Simulation summary

According to r²SCAN, zinc-blende ZnS (-1.2% biaxial strain in the (001) plane) has a mean atomic volume of 19 Å³ per atom. Measurements on unstrained ZnS (F-43m) find a volume of 20.51 Å³/atom (diffraction).

At the PBEsol level, zinc-blende GaAs in F-43m (-4.5% biaxial strain in the (111) plane) shows a mean atomic volume of 21 Å³ per atom. When unstrained GaAs (F-43m) is measured, the volume is 22.59 Å³/atom (diffraction).

According to PET-OMAD-S (machine-learned potential), B2 TiRu has a mean atomic volume of 14 Å³ per atom. In experiments on TiRu (Pm-3m), the volume is 14.42 Å³/atom (diffraction).

At the PBEsol level, cubic cadmium(II) fluoride (-3% uniaxial strain along [001]) shows a mean atomic volume of 13 Å³ per atom. In the lab, unstrained CdF2 (Fm-3m) shows a volume of 13.03 Å³/atom (diffraction).

According to PBEsol, Ru2AlSi in P4/mmm (1 + 1 superlattice) has a mean atomic volume of 13 Å³ per atom.

According to PET-OMat-S+D3(BJ) (machine-learned potential), Al2AsP in P-4m2 (1 + 1 superlattice) has a mean atomic volume of 21 Å³ per atom.

According to PET-OMat-S (machine-learned potential), D022-TiGa3 in I4/mmm has a mean atomic volume of 16 Å³ per atom. Experiment gives TiGa3 (I4/mmm) a volume of 15.67 Å³/atom (diffraction).

According to PET-OMAD-S (machine-learned potential), chalcopyrite CuAlSe2 in I-42d has a mean atomic volume of 21 Å³ per atom. In the lab, it shows a volume of 21.54 Å³/atom (diffraction).